Computed values

## LiCaIn2 (F-43m, No. 216)
PET-MAD-S 1.6 (machine-learned potential) results
isotropic aggregate VP: 3.008 km s⁻¹
transverse elastic wave velocity in the polycrystal: 0.983 km s⁻¹
Debye temperature ΘD from the average sound velocity: 115.8 K

## TaC (Fm-3m, No. 225), lattice fixed to that of VC
PET-OMat-S (machine-learned potential) results
isotropic aggregate VP: 8.074 km s⁻¹
transverse elastic wave velocity in the polycrystal: 3.886 km s⁻¹
Debye temperature ΘD from the average sound velocity: 625.2 K
lab value: unstrained TaC (phase not stated): Debye temperature = 489 K (powder, 7 to 273 K, bulk particles about 300 nm in size, X-ray diffraction)

## WS2 (Fd-3m), on the lattice of SnS2
PET-MAD-S 1.6 (machine-learned potential) results
isotropic aggregate VP: 2.047 km s⁻¹
transverse elastic wave velocity in the polycrystal: 1.371 km s⁻¹
Debye temperature ΘD from the average sound velocity: 155.5 K
lab value: unstrained WS2 (2M (monoclinic, 1T' layers), C2/m): Debye temperature = 206.7 K (powder, calorimetric, heat capacity)

## B2AlAs3 (Imm2, No. 44)
DFT-PBEsol results
isotropic aggregate VP: 6.771 km s⁻¹
transverse elastic wave velocity in the polycrystal: 4.082 km s⁻¹
Debye temperature ΘD from the average sound velocity: 528.9 K

## ZrSiO4 (F-43m, No. 216)
MACE-MPA-0 (machine-learned potential) results
isotropic aggregate VP: 7.560 km s⁻¹
transverse elastic wave velocity in the polycrystal: 2.717 km s⁻¹
Debye temperature ΘD from the average sound velocity: 318.0 K
lab value: ZrSiO4 (I41/amd): Debye temperature = 718 K (single crystal, from elastic constants, mean sound speed from measured single-crystal elastic constants); ZrSiO4 (metamict zircon): transverse speed of sound = 4.086 km/s (298 K, metamict, Hill average of single-crystal constants, ultrasonic pulse); ZrSiO4 (zircon, metamict): longitudinal speed of sound = 8.308 km/s (single crystal, 298 K, metamict (radiation-damaged), Hill average from single-crystal elastic constants, ultrasonic pulse)

## L12 Pd3Sn (Pm-3m)
PET-MAD-S 1.6 (machine-learned potential) results
isotropic aggregate VP: 4.265 km s⁻¹
transverse elastic wave velocity in the polycrystal: 2.182 km s⁻¹
Debye temperature ΘD from the average sound velocity: 288.4 K

## CsCl-type FeCo
MEAM (force field) results
isotropic aggregate VP: 6.321 km s⁻¹
transverse elastic wave velocity in the polycrystal: 3.191 km s⁻¹
Debye temperature ΘD from the average sound velocity: 469.5 K

## NaCl-type YS
SevenNet-l3i5 (machine-learned potential) results
isotropic aggregate VP: 5.352 km s⁻¹
transverse elastic wave velocity in the polycrystal: 2.511 km s⁻¹
Debye temperature ΘD from the average sound velocity: 303.7 K
lab value: longitudinal speed of sound = 5.794 km/s (single crystal, isotropic average of ultrasonic single-crystal elastic constants), transverse speed of sound = 3.181 km/s (single crystal, isotropic average of ultrasonic single-crystal elastic constants), Debye temperature = 358 K (single crystal, calorimetric, low-temperature specific heat)